Computed values

[DFT (PBEsol)] tantalum titanium vanadium carbide (Ta2TiVC4) (space group Pmm2, orthorhombic): incompressibility = 276 GPa
[MACE-MPA-0 (machine-learned potential)] CdIn2O6Si (space group R3, rhombohedral): volume = 11.8 A^3/atom
[r2SCAN meta-GGA] gold tantalum telluride (Au3TaTe4) (space group P-43m, cubic): volume = 31.1 A^3/atom
[r2SCAN+rVV10] indium sulfide (InS) (space group R-3m, rhombohedral): volume = 26.4 A^3/atom; vs observed: InS (Pnnm): volume 23.29 Å³/atom (diffraction)